1. rhombohedral Al4 In1 P5 (R3m), -2% uniaxial strain along [0001]: SCAN computed electronic band gap 1.45 eV
2. NbV2MoS6 (R3), +1.5% biaxial strain in the (0001) plane: PBEsol computed electronic band gap 0.00 eV
3. Ba2TiPbO6 (Amm2), +1.5% biaxial strain in the (001) plane, other dimensions held: r2SCAN computed electronic band gap 0.72 eV
4. Al3NPAs (P3m1), +1.5% uniaxial strain along [0001], other dimensions held: HSE03 computed electronic band gap 0.00 eV
5. monoclinic O1 S3 Tl2 Y2 (Pm), -2% biaxial strain in the (001) plane: HSE06@PBE computed electronic band gap 1.82 eV
6. rhombohedral gold (Au) (R-3m): r2SCAN computed electronic band gap 0.00 eV; vs lab value: Au (Fm-3m): band gap = 0 eV (a metal, no gap)
7. orthorhombic Ca1 Mn1 O4 Sn1 (Imma), +2% uniaxial strain along [100]: PBE computed electronic band gap 0.00 eV
8. wurtzite magnesium telluride, at 1 GPa: HSE06@PBE computed electronic band gap 3.42 eV; vs lab value: MgTe (β, wurtzite, P63mc) at ambient pressure: band gap = 3.49 eV (direct)
9. rhombohedral Cu2 Ni1 Pt1 (R3m): LAK computed electronic band gap 0.00 eV
10. rhombohedral Bi2 Fe1 O6 Sc1 (R3), +6.75% shear strain between [11-20] and [0001]: r2SCAN+rVV10 (remark: not the ground state) computed electronic band gap 1.86 eV
11. stannite-type copper cadmium tin selenide, -0.5% biaxial strain in the (001) plane: LDA computed electronic band gap 0.00 eV; vs lab value: unstrained Cu2CdSnSe4 (I-42m): band gap = 0.9 eV
12. tetragonal Ge1 La1 Sc1 (I4/mmm), on the lattice of LaScSb: r2SCAN computed electronic band gap 0.00 eV
13. orthorhombic Al4 As3 Sb1 (Pmm2), -2.4% biaxial strain in the (100) plane: PBEsol0 computed electronic band gap 2.17 eV
14. Cr2WMoN4 (P3m1): r2SCAN computed electronic band gap 0.00 eV
15. trigonal Mo2 S1 Se3 (P3m1), +1% biaxial strain in the (0001) plane: HSE06@PBE computed electronic band gap 1.13 eV
16. trigonal S2 Se2 Ti1 Zr1 (P3m1), -4.5% biaxial strain in the (0001) plane: HSE06 computed electronic band gap 0.00 eV
17. Sn3N4 (P31c): HSE06@PBE computed electronic band gap 1.44 eV; vs lab value: Sn3N4 (γ, spinel, Fd-3m): band gap = 1.55 eV
18. CdZnS2 (P-4m2), -4.5% uniaxial strain along [100], other dimensions held: HSE06@PBE computed electronic band gap 2.33 eV
19. cubic rubidium iodide (RbI) (Fm-3m), on the lattice of KI: HSE06@PBE computed electronic band gap 5.03 eV; vs lab value: unstrained RbI (Fm-3m): band gap = 6.37 eV
20. zinc-blende gallium(III) arsenide (F-43m), +1% uniaxial strain along [111]: vdW-DF-cx computed electronic band gap 0.16 eV; vs lab value: unstrained GaAs (sphalerite, F-43m): band gap = 1.43 eV (at Γ)
21. rhombohedral Li2 Na2 Se1 Te1 (R3m): LDA computed electronic band gap 2.18 eV
22. monoclinic hafnium dioxide (HfO2) (C2/m), +1.6% biaxial strain in the (100) plane: HSE06@PBE computed electronic band gap 6.61 eV; vs lab value: unstrained HfO2 (phase not stated): band gap = 5.68 eV
23. cubic perovskite cesium cadmium fluoride (Pm-3m), +3.6% shear strain between [001] and [110]: GW (G₀W₀@PBE) computed electronic band gap 5.89 eV
24. Ca1 Cd1 Cl4, free-standing 2D crystal, +3% uniaxial strain in its plane, at right angles to a shortest lattice vector, other dimensions held: r2SCAN computed electronic band gap 4.62 eV